* hexagonal germanium selenide (GeSe) in P63mc: r2SCAN+rVV10 volume 30.7 Å³/atom; vs lab value: GeSe (Pnma): volume 22.91 Å³/atom (diffraction)
* orthorhombic lithium zirconium nitride (LiZr2N3) in Immm: DFT-r2SCAN bulk modulus 189 GPa
* Hf2S3 in C2/m, neutral S vacancy: DFT-r2SCAN change of the net moment by a vacancy 0.00 μB
* Li2Ni2Mo3O12 in C2/c: r2SCAN+U energy of formation -1.91 eV/atom
* tetragonal GaLi5As2S in I-4m2: r2SCAN+rVV10 volume 16.8 Å³/atom
* ZnGaO(BO3) in Pnma: DFT-r2SCAN volume 9.5 Å³/atom
* orthorhombic BeAgNaSiS4 in C2221: DFT-r2SCAN density 3.05 g/cm³, energy above competing phases 68 meV/atom, cohesive energy 3.90 eV/atom
* orthorhombic CuThCsPo3 in Cmcm, elements: metals: r2SCAN+rVV10 (remark: another defect is cheaper) energy of the cheapest swap of two unlike atoms 2.01 eV